DFT results

1. orthorhombic In2SnTeO8 in Cmmm, no. 65, pressurized to 6 GPa: r²SCANh calculated smallest valence-to-conduction band gap at the same k-point 2.666 eV
2. orthorhombic ordered In0.25Al0.75P0.25As0.75 in Pmm2, no. 25, -3% strain along the [010] axis, no transverse cell relaxation: DFT-r2SCAN calculated smallest valence-to-conduction band gap at the same k-point 1.458 eV
3. cubic BaSrGe in F-43m, no. 216, in the unit cell of BaSrSi: LC-ωPBE (remark: doubtful) calculated smallest valence-to-conduction band gap at the same k-point 4.552 eV
4. tetragonal Mg2AgAlSe4 in I-42m, no. 121, +0.8% (001) biaxial strain: DFT-PBEsol calculated smallest valence-to-conduction band gap at the same k-point 1.700 eV
5. Al3PAsSb in Imm2: sX-LDA calculated smallest valence-to-conduction band gap at the same k-point 1.458 eV
6. cubic VPtGa in F-43m, no. 216, in the unit cell of NbPtGa: TPSSh calculated smallest valence-to-conduction band gap at the same k-point 0.900 eV
7. CaAl2S4 in R-3m, +1.5% shear strain between [1-100] and [0001]: DD-PBE0 calculated smallest valence-to-conduction band gap at the same k-point 3.289 eV; vs experimental value: unstrained CaAl2S4 (Fddd): band gap = 4.63 eV (single crystal, 300 K, optical energy gap)
8. Mg2STe in I-42d, at 2 GPa: DFT-r2SCAN calculated smallest valence-to-conduction band gap at the same k-point 3.218 eV
9. anatase-type ZrO2 in I41/amd, at 8 GPa: DD-RSH-CAM calculated smallest valence-to-conduction band gap at the same k-point 7.271 eV; vs experimental value: ZrO2 (monoclinic, P21/c) at ambient pressure: smallest direct gap = 5.3 eV (electron energy loss spectroscopy)
10. rhombohedral Mg6HgS6Se in R3m, no. 160: DD-r²SCANH+SOC calculated smallest valence-to-conduction band gap at the same k-point 2.986 eV
11. monoclinic Na2YSbS4 in P2/m, no. 10: DD-r²SCANH calculated smallest valence-to-conduction band gap at the same k-point 2.666 eV
12. monoclinic CdN6 in C2, no. 5: DD-r²SCANH calculated smallest valence-to-conduction band gap at the same k-point 4.955 eV
13. monoclinic SrAl2O4: DSH calculated smallest valence-to-conduction band gap at the same k-point 8.272 eV; vs experimental value: optical gap = 6.5 eV (onset of fundamental absorption in VUV spectra)
14. orthorhombic Li5NBr2 in Immm, no. 71, +1.12% [010]/[100] shear strain: DFT-PBEsol calculated smallest valence-to-conduction band gap at the same k-point 2.376 eV
15. rhombohedral Ga7P5As2 in R3m, no. 160: DFT-HSE06 calculated smallest valence-to-conduction band gap at the same k-point 1.954 eV
16. tetragonal Li2BeSnS4 in I-4, no. 82: DFT-HSE06 calculated smallest valence-to-conduction band gap at the same k-point 3.697 eV